crystal  space group  case  theory  remark  result  experiment
TaNbCo6  P4/mmm  -  WC  -  formation energy per atom -0.2 eV per atom  -
HfSnSe$_2$Te$_2$  -  two-dimensional structure, under an in-plane biaxial strain of +0.5%  GGA-PBEsol  -  nearest-neighbor distance averaged over all atoms 2.729 Å; vertical height h between the lowest and highest atoms 3.383 Å; shortest Te nearest-neighbour distance 2.908 Å; largest Te–ligand distance in the first coordination shell 2.953 Å  -
Pb$_4$S$_2$SeTe  Pm  -  rev-vdW-DF2  doubtful  a-axis length 4.355 Å; mean first-shell distance at the Pb site 2.984 Å  -
Pt$_2$SSe$_3$  P3m1  -  LDA  -  DOS within ~0.2 eV of E$_F$ 0.217 states/eV per atom  -
CaCu5-type LaCo$_5$  -  uniaxial strain ∥ [1-100]: +1%  GGA-PBEsol  -  volume per atom 14 A^3/atom  unstrained LaCo5 (P6/mmm): volume 14.96 Å³/atom (diffraction)
In$_2$GaAlO$_6$  R3  uniaxial strain ∥ [0001]: +2.25%  PBE+D3(BJ)  -  theoretical electronic band gap 1.8 eV  -
tetragonal perovskite barium titanate  -  -  HSEsol  -  theoretical electronic band gap 3.3 eV  band gap 3.3 eV (perovskite, approximate)
HfTiTaN$_3$  P3m1  -  GGA-PBEsol  doubtful: it includes the strain energy of another functional's geometry  formation energy per atom -1.9 eV per atom  -
Pt$_2$Pd$_4$GeSi$_2$  Amm2  ε = +1.6% along [001], all other strain components zero  r²SCAN  -  theoretical electronic band gap 0.0 eV  -
iron(II) sulfide  P6$_3$/mmc  -  MACE-MPA-0 (machine-learned potential)  -  volume per atom 12 A^3/atom  FeS (P-62c): volume 15.11 Å³/atom (diffraction)
RuCo  P3m1  -  r2SCAN+rVV10  doubtful: it includes the strain energy of another functional's geometry  formation energy per atom 0.2 eV per atom  -
LaYSe3  P3m1  -  MACE-MPA-0 (machine-learned potential)  -  Hill shear modulus 12.64 GPa; polycrystalline Young's modulus (Hill) 35.13 GPa; c$_{11}$ 77.63 GPa; c$_{12}$ 53.65 GPa; c$_{13}$ 43.76 GPa; c$_{33}$ 55.42 GPa  -